Computed values

Formula  Space group  System  Method  Remark  Electron affinity [eV]  measured
TiSn2S6  -  hafnium substituting for tin in a sheet, 1-in-6 replacement  HSE06  doubtful: the step to a band edge, which was taken from another method's bands, may not hold here  5.5  -
sphalerite (ZnS)  -  (110) facet, thickness t = 3.8 Å  LDA  -  3.3  electron affinity 3.8 eV ((110) face, photoemission ionisation energy minus band gap)
Cd3SSeTe  P3m1, trigonal  (11-20) facet, thickness t = 6.5 Å  revPBE  -  3.6  -
orthorhombic CaBr2  -  (001) facet, thickness t = 8.6 Å  PBE+D3(BJ)  -  2.3  -
rock-salt KCl  Fm-3m, cubic  (001) facet, thickness t = 12.4 Å  PBE+D3(BJ)  -  1.2  KCl (Fm-3m): electron affinity 0.6 eV (published photoelectric threshold minus luminescence-excitation gap)
Sn2F3I  Cmcm, orthorhombic  (110) facet, thickness t = 12.2 Å  PBEsol+D3  -  2.7  -
4H-SiC  -  (10-10) facet, slab thickness 10.7 Å, H-passivated  PBE  -  2.4  -
Ga2AlPAs2  P3m1, trigonal  (11-20) facet, thickness t = 8.0 Å  PBE0@PBE  -  3.5  -
Cs2SnI6  Fm-3m  (111) surface, 7.0 Å film  PBE  -  5.1  -
Ge-I  -  (111) facet, slab thickness 13.0 Å, H-passivated  r2SCAN  -  3.8  -
ordered GeTe0.25Se0.75  -  ultrathin sheet  HSE06  -  3.3  -
Cd3ZnSe2Te2  Cm  (010) surface, 6.6 Å film  PW91  -  3.9  -
Sr3CrN3  P63/m, hexagonal  (0001) facet, thickness t = 10.4 Å  PBEsol  -  2.3  -
MgO  -  (110)-oriented film, with a thickness of about 8 Å  LDA  -  2.9  -
W2MoS6  Cm, monoclinic  ultrathin sheet, 2-layer  LDA  doubtful  4.3  -
zinc-blende SiGe  F-43m  (110) surface, 15.9 Å film, hydrogen-capped  r2SCAN  -  3.4  -